## Ba2Ca2SSb2 (I4/mmm, #139)
hybrid DFT (HSE06) results
computed smallest direct gap: 1.12 eV
density: 4.23 g/cm^3
formation energy with respect to competing phases: -6 meV atom⁻¹

## Ta5Mo (P4/mmm)
r2SCAN, at 300 K with vibrations results
phonon-corrected volume V at room temperature from the r2SCAN meta-GGA: 17.69 Å^3/atom

## BiSb3Te6 (R3m, #160)
HSE06+D3 results
computed smallest direct gap: 0.27 eV
density: 7.22 g/cm^3
formation energy with respect to competing phases: 1 meV atom⁻¹
measured: BiSb3Te6 (alloy, R-3m): band gap = 0.17 eV (FTIR absorption edge)

## Lu2O6U (P321, #150), temperature: 900, bands: hse06, carriers: electrons, doping: 19
r2SCAN's bands fitted to HSE06's (with spin-orbit coupling) results
band gap used in the calculation (HSE06 with spin-orbit coupling): 3.53 eV

## Y2GeP (Cmcm)
hybrid DFT (HSE06) results
computed bandgap energy: 0.00 eV

## Al2Si2Y (P-3m1, #164)
DFT (r2SCAN) results
G-modulus: 46 GPa
elastic modulus: 117 GPa

## BZT (barium zinc tantalum oxide)
DFT (r2SCAN) results
ε_∞: 4.46
minimum optical phonon frequency at q = 0: 94 cm-1
highest phonon frequency at Γ with the non-analytical term correction: 811 cm-1

## In2MgSr (Pnma, #62)
r2SCAN+rVV10 results
net spin moment: 0.00 μ_B/atom

## ilmenite-type zinc metagermanate (R-3, #148)
hybrid DFT (HSE06) results
computed bandgap energy: 4.14 eV

## BaBi2Ga (I4/mmm, #139)
r2SCAN+rVV10 results
computed bandgap energy: 0.00 eV

## Si2Te (Cmcm, #63)
r2SCAN+D4 results
density: 3.91 g/cm^3
formation energy with respect to competing phases: 56 meV atom⁻¹
electronic DOS g(E_F): 0.068 per eV per atom

## magnesium fluosilicate (R-3, #148)
DFT (r2SCAN) results
ΔE_f: -3.61 eV/atom